Measurements on Si (Fd-3m) find a volume of 20.02 Å³/atom (300 K, diffraction). Within r2SCAN meta-GGA, diamond cubic Si is found to have a mean atomic volume of 20.2 A^3/atom.

Within r2SCAN+U, rhombohedral NiMnF₆ (R3̄, rhombohedral) is found to have a mean atomic volume of 11.5 A^3/atom.

cubic HgS₂ (Pa3̄, cubic) was studied in HSE06 hybrid DFT, where its mean atomic volume equals 22.2 A^3/atom.

Experiment gives ZrOs (Pm-3m) a volume of 17.37 Å³/atom (diffraction). Within r2SCAN meta-GGA, B2 ZrOs is found to have a mean atomic volume of 17.5 A^3/atom.

When Zn2GeO4 (R-3) is measured, the volume is 13.41 Å³/atom (diffraction). Within HSE06 hybrid DFT, rhombohedral Zn₂GeO₄ (R3̄, rhombohedral) is found to have a mean atomic volume of 13.4 A^3/atom.

Within r2SCAN meta-GGA, hexagonal VAs (P6₃/mmc, hexagonal) (no spin) is found to have a mean atomic volume of 15.1 A^3/atom.

Within r2SCAN meta-GGA, orthorhombic Pd₃Bi (Pmma, orthorhombic) is found to have a mean atomic volume of 17.3 A^3/atom.

Within r2SCAN+rVV10, CTe2 (I-42d) (no spin) is found to have a mean atomic volume of 24.7 A^3/atom.

Within r2SCAN meta-GGA, rhombohedral CaSnSe₂ (R3̄m, rhombohedral) is found to have a mean atomic volume of 27.2 A^3/atom.

In experiments on Tl3AsSe3 (R3m), the volume is 28.50 Å³/atom (diffraction). rhombohedral Tl₃AsSe₃ (R3m, rhombohedral) was studied in r2SCAN meta-GGA, where its mean atomic volume equals 30.1 A^3/atom.

LuFeCo2 (R-3m) was studied in r2SCAN meta-GGA, where its mean atomic volume equals 14.3 A^3/atom.

Within r2SCAN meta-GGA, cubic Mo₈Zn₅₅S (Fm3̄m, cubic) (no spin) is found to have a mean atomic volume of 14.4 A^3/atom.